Calculated properties

DFT-r2SCAN predicts that Hf2VAu (P4/nmm) has a largest atomic magnetic moment of 0.91 μB, a net magnetization of 0.03 T, an abs((N_↑ − N_↓)/(N_↑ + N_↓)) at E_F of 11 % and an E(lowest non-FM order) − E(FM) of -6 meV per magnetic atom.

r2SCAN+U gives CoPdTiO6 (P312) a largest atomic magnetic moment of 0.91 μB, a net magnetization of 0.00 T and an E(lowest non-FM order) − E(FM) of -7.8 meV per magnetic atom.

DFT-r2SCAN gives Sr2Mo2O5 (I4/mmm) a largest atomic magnetic moment of 0.79 μB, a net magnetization of 0.00 T and an abs((N_↑ − N_↓)/(N_↑ + N_↓)) at E_F of 0.00 %.

r2SCAN+U predicts that BaFe₄O₇ (P-31c, trigonal) has a largest atomic magnetic moment of 3.95 μB, a net magnetization of 0.00 T and an E(lowest non-FM order) − E(FM) of -280.4 meV per magnetic atom.

r2SCAN+U gives NiCoO₂ (Pnnm, orthorhombic) a largest atomic magnetic moment of 2.57 μB, a net magnetization of 0.00 T and an E(lowest non-FM order) − E(FM) of -78.3 meV per magnetic atom.

r2SCAN+U gives MnAuF₃ (P2₁/c, monoclinic) (remark: the magnetic order is undecided) a largest atomic magnetic moment of 3.79 μB, a net magnetization of 0.71 T, an abs((N_↑ − N_↓)/(N_↑ + N_↓)) at E_F of 31 % and an E(lowest non-FM order) − E(FM) of 0.0 meV per magnetic atom.

r2SCAN+rVV10 predicts that PtWCl6 (P2/m) has a largest atomic magnetic moment of 0.46 μB, a net magnetization of 0.00 T and an E(lowest non-FM order) − E(FM) of -12 meV per magnetic atom.

DFT-r2SCAN predicts that TiMnFeAl (F-43m) has a largest atomic magnetic moment of 3.27 μB, a net magnetization of 0.87 T, an abs((N_↑ − N_↓)/(N_↑ + N_↓)) at E_F of 15 % and an E(lowest non-FM order) − E(FM) of 127 meV per magnetic atom.

r2SCAN+U gives Mn₂WO₆ (Cm, monoclinic) (remark: the magnetic order is undecided) a largest atomic magnetic moment of 3.32 μB and a net magnetization of 0.76 T.

r2SCAN+rVV10 gives Ga₃MoO₆ (P-3m1, trigonal) a largest atomic magnetic moment of 1.61 μB, a net magnetization of 0.00 T and an E(lowest non-FM order) − E(FM) of -208 meV per magnetic atom.

DFT-r2SCAN gives Mn2Ir3Al3 (P4/mmm) a largest atomic magnetic moment of 3.76 μB, a net magnetization of 0.00 T, an abs((N_↑ − N_↓)/(N_↑ + N_↓)) at E_F of 0.00 % and an E(lowest non-FM order) − E(FM) of -172 meV per magnetic atom.

DFT-r2SCAN predicts that Ti₅Co₂CuC₅ (P4/mmm, tetragonal) has a largest atomic magnetic moment of 1.75 μB, a net magnetization of 0.00 T, an abs((N_↑ − N_↓)/(N_↑ + N_↓)) at E_F of 0.00 % and an E(lowest non-FM order) − E(FM) of -12.4 meV per magnetic atom.

r2SCAN+rVV10 gives Fe₃Zn₃As₄ (P-4m2, tetragonal) a largest atomic magnetic moment of 2.99 μB, a net magnetization of 0.00 T and an E(lowest non-FM order) − E(FM) of -132 meV per magnetic atom.

r2SCAN+U gives MnRhZrO5 (P21/c) (remark: the magnetic order is undecided) a largest atomic magnetic moment of 3.56 μB, a net magnetization of 0.00 T and an E(lowest non-FM order) − E(FM) of -7 meV per magnetic atom.

r2SCAN+U gives ErNi2ScO5 (P-1) (remark: 4f moments left out) a largest atomic magnetic moment of 1.67 μB, a net magnetization of 0.00 T and an E(lowest non-FM order) − E(FM) of -59 meV per magnetic atom.

DFT-r2SCAN predicts that Co₃Ni₃Cu (P4/nmm, tetragonal) (remark: the magnetic order is undecided) has a largest atomic magnetic moment of 2.01 μB, a net magnetization of 0.00 T, an abs((N_↑ − N_↓)/(N_↑ + N_↓)) at E_F of 0.00 % and an E(lowest non-FM order) − E(FM) of 0.0 meV per magnetic atom.

r2SCAN+U predicts that CsTiO₂ (I-42d, tetragonal) has a largest atomic magnetic moment of 0.59 μB, a net magnetization of 0.00 T and an E(lowest non-FM order) − E(FM) of -5 meV per magnetic atom.

r2SCAN+rVV10 gives RuNbO₅ (P2/c, monoclinic) a largest atomic magnetic moment of 1.05 μB and a net magnetization of 0.00 T.

DFT-r2SCAN predicts that Co₂Ni₄N (Cmmm, orthorhombic) has a largest atomic magnetic moment of 2.10 μB, a net magnetization of 0.00 T, an abs((N_↑ − N_↓)/(N_↑ + N_↓)) at E_F of 0.00 % and an E(lowest non-FM order) − E(FM) of -8 meV per magnetic atom.

r2SCAN+U gives LiCoMnO₄ (Imma, orthorhombic) a largest atomic magnetic moment of 2.66 μB, a net magnetization of 0.00 T and an E(lowest non-FM order) − E(FM) of -1.5 meV per magnetic atom.

DFT-r2SCAN predicts that RhRu₂O₆ (P4₂/mnm, tetragonal) (remark: the magnetic order is undecided) has a largest atomic magnetic moment of 0.61 μB.

In the lab, CuMnO2 (triclinic, magnetically ordered, P-1) shows an ordered moment of 3.05 μB (powder, for Mn, earlier neutron diffraction). r2SCAN+U predicts that CuMnO₂ (C2/c, monoclinic) has a largest atomic magnetic moment of 3.37 μB, a net magnetization of 0.00 T and an E(lowest non-FM order) − E(FM) of -36.6 meV per magnetic atom.

r2SCAN+U gives NiInO₃ (P2₁/c, monoclinic) a largest atomic magnetic moment of 1.54 μB, a net magnetization of 0.23 T and an E(lowest non-FM order) − E(FM) of 15 meV per magnetic atom.

r2SCAN+U predicts that V2Si2O7 (P-1) has a largest atomic magnetic moment of 1.55 μB, a net magnetization of 0.00 T and an E(lowest non-FM order) − E(FM) of -4 meV per magnetic atom.

r2SCAN+U gives Cd₃Mn₅O₈ (I-43m, cubic) a largest atomic magnetic moment of 4.03 μB, a net magnetization of 0.00 T and an E(lowest non-FM order) − E(FM) of -81 meV per magnetic atom.

DFT-PBEsol gives Ni₂Pd₆Te (C2/m, monoclinic) (remark: the magnetic order is undecided) a largest atomic magnetic moment of 0.81 μB, a net magnetization of 0.21 T, an abs((N_↑ − N_↓)/(N_↑ + N_↓)) at E_F of 57 % and an E(lowest non-FM order) − E(FM) of 2 meV per magnetic atom.

DFT-r2SCAN predicts that V3Re4Mn (Im-3m) has a largest atomic magnetic moment of 2.89 μB, a net magnetization of 0.25 T, an abs((N_↑ − N_↓)/(N_↑ + N_↓)) at E_F of 37 % and an E(lowest non-FM order) − E(FM) of 75 meV per magnetic atom.

r2SCAN+U predicts that MgMnScO₄ (C2/c, monoclinic) has a largest atomic magnetic moment of 3.34 μB, a net magnetization of 0.00 T and an E(lowest non-FM order) − E(FM) of -9 meV per magnetic atom.

DFT-r2SCAN gives NaTiHg (P2₁/m, monoclinic) a largest atomic magnetic moment of 0.85 μB, a net magnetization of 0.00 T, an abs((N_↑ − N_↓)/(N_↑ + N_↓)) at E_F of 0.00 % and an E(lowest non-FM order) − E(FM) of -26 meV per magnetic atom.

In experiments on NiFe2O4 (inverse spinel, Fd-3m), the ordered moment is 4.73 μB (for Fe, octahedral B site, neutron diffraction). In experiments on NiFe2O4 (trevorite, Fd-3m), the saturation magnetisation is 0.339 T. r2SCAN+U gives NiFe₂O₄ (Pmma, orthorhombic) a largest atomic magnetic moment of 3.96 μB, a net magnetization of 0.00 T and an E(lowest non-FM order) − E(FM) of -197 meV per magnetic atom.

r2SCAN+rVV10 predicts that BaV₂OTe₂ (P4/mmm, tetragonal) has a largest atomic magnetic moment of 1.93 μB, a net magnetization of 0.00 T and an E(lowest non-FM order) − E(FM) of -297 meV per magnetic atom.

DFT-r2SCAN gives YFe₅O₈ (F-43m, cubic) a largest atomic magnetic moment of 3.69 μB, a net magnetization of 0.97 T, an abs((N_↑ − N_↓)/(N_↑ + N_↓)) at E_F of 22 % and an E(lowest non-FM order) − E(FM) of -74 meV per magnetic atom.